First-principles data

Crystal & Space group & System & Theory & Mean atomic volume [Å³/atom] & lab value \\
\hline
Hf3InN & Pmmm, orthorhombic & - & mBEEF & 17.5 & - \\
ordered Mg0.5Cd0.5Pd & Fm-3m, cubic & - & r2SCAN+D3(BJ)-ATM & 16.2 & - \\
Hg6MgS2Se5 & R3m & - & vdW-DF-cx & 28.2 & - \\
AuLa2Pt & R3m, rhombohedral & - & DFT-HSE06 & 29.0 & - \\
SiZn2Zr & P4/mmm, tetragonal & - & AM05 & 15.4 & - \\
GaNiRuZr & F-43m, cubic & - & BEEF-vdW & 15.2 & - \\
Ag2ZnGeTe4 & I-42m & - & HSEsol & 29.6 & - \\
AgBaO2 & P4/mmm, tetragonal & - & DFT-HSE06 & 16.7 & - \\
AgZn4 & C2/m, monoclinic & - & vdW-DF-cx & 14.2 & - \\
Cs2Li2MgS4Zn & C222, orthorhombic & - & PET-OMAD-S (machine-learned potential) & 23.1 & - \\
Cu4MgSc & F-43m, cubic & +2% uniaxial strain along [111] & DFT-HSE06 & 15.0 & - \\
chalcopyrite AgInS2 & I-42d & -1.5% biaxial strain in the (001) plane & PET-OMat-S (machine-learned potential) & 25.0 & unstrained AgInS2 (I-42d): volume = 24.16 Å³/atom (diffraction) \\
Cu2In & C2/c, monoclinic & -1.2% biaxial strain in the (010) plane & CHGNet 0.3.0 (machine-learned potential) & 15.1 & - \\
Ag3CuCl4 & I-42m & - & r2SCAN+rVV10 & 24.1 & - \\
N5P3Pt4 & R3, rhombohedral & - & DFT-HSE06 & 11.4 & - \\
MoSe3TeZr & P3m1, trigonal & - & r2SCAN+rVV10 & 24.0 & - \\
CuV3 & Cmmm, orthorhombic & - & SevenNet-l3i5 (machine-learned potential) & 13.2 & - \\
La2CoNiSe6 & R-3 & - & DFT-PBEsol & 20.5 & - \\
WZr3 & Pm-3n, cubic & - & HSEsol+SOC & 20.0 & - \\
Ga5N6Sc & P-4m2, tetragonal & - & DFT-PBEsol & 11.8 & - \\
BaCuGe3 & I4mm & - & MACE-MPA-0 (machine-learned potential) & 22.0 & - \\
Hf3TiO8 & C2/m & - & DFT-PBEsol & 11.9 & - \\
AgMgRbTe2 & I-4m2, tetragonal & - & PET-OMat-S (machine-learned potential) & 33.0 & - \\
Sc6SiSn2Te3 & C2/m, monoclinic & at 2 GPa & DFT-r2SCAN & 24.2 & - \\